Calculated properties

PBEsol predicts that Li2AuIn (space group F-43m) has a density of states N(E) averaged over approximately E_F ± 0.2 eV of 0.303 states/eV per atom, an average electron speed at the Fermi level of 10.64 10⁵ m/s, a G_VRH of 22.49 GPa, a Young's modulus E in the Hill approximation of 60.34 GPa, a C11 of 73.55 GPa and a C12 of 58.18 GPa. PW91 predicts that HfNb2N3 (space group #139) (in the unit cell of HfZr2N3) has a density of states N(E) averaged over approximately E_F ± 0.2 eV of 0.408 states/eV per atom. PBEsol predicts that NiMo (space group Pm-3m) (on the lattice of WMo) has a density of states N(E) averaged over approximately E_F ± 0.2 eV of 1.966 states/eV per atom, a largest local spin magnetic moment μ_spin of 0.000 Bohr magnetons, a direction-averaged ω_p of 5.712 eV and a directionally averaged resistivity–mean free path product of 5.239 10⁻¹⁶ Ω m². r²SCAN gives Hg (space group P6/mmm) a density of states N(E) averaged over approximately E_F ± 0.2 eV of 0.161 states/eV per atom and an average electron speed at the Fermi level of 11.20 10⁵ m/s. PBEsol predicts that B2 WMo (space group Pm-3m) has a density of states N(E) averaged over approximately E_F ± 0.2 eV of 0.535 states/eV per atom, a G_VRH of 143.0 GPa, a Young's modulus E in the Hill approximation of 370.9 GPa, a C11 of 527.7 GPa, a C12 of 192.6 GPa and a C44 of 128.6 GPa. PBEsol predicts that TiMoVC2 (space group #160) has a density of states N(E) averaged over approximately E_F ± 0.2 eV of 0.407 states/eV per atom, a G_VRH of 141.3 GPa, a Young's modulus E in the Hill approximation of 356.1 GPa, a C11 of 470.2 GPa, a C12 of 103.8 GPa and a C13 of 155.9 GPa. r²SCAN predicts that body-centered cubic Mo (-1.6% isotropic strain within the (001) plane) has a density of states N(E) averaged over approximately E_F ± 0.2 eV of 0.569 states/eV per atom, an average electron speed at the Fermi level of 8.422 10⁵ m/s, a direction-averaged ω_p of 8.892 eV, a ħω_p,ab of 8.915 eV, a Drude ħω_p (c-axis component) of 8.847 eV and a directionally averaged resistivity–mean free path product of 6.031 10⁻¹⁶ Ω m². Measurements on Mo (Im-3m) find a product of resistivity and mean free path of 7.7 10⁻¹⁶ Ω m² (film, 295 K, by Fuchs' model, Fuchs-Sondheimer fit of resistivity against thickness). Measurements on unstrained Mo (Im-3m) find a plasma energy of 7.2 eV (295 K, Drude fit) and a plasma energy of 5.78 eV (from infrared Drude fit, optical). PBEsol gives MoCu (space group #129) a density of states N(E) averaged over approximately E_F ± 0.2 eV of 0.588 states/eV per atom and an average electron speed at the Fermi level of 4.027 10⁵ m/s.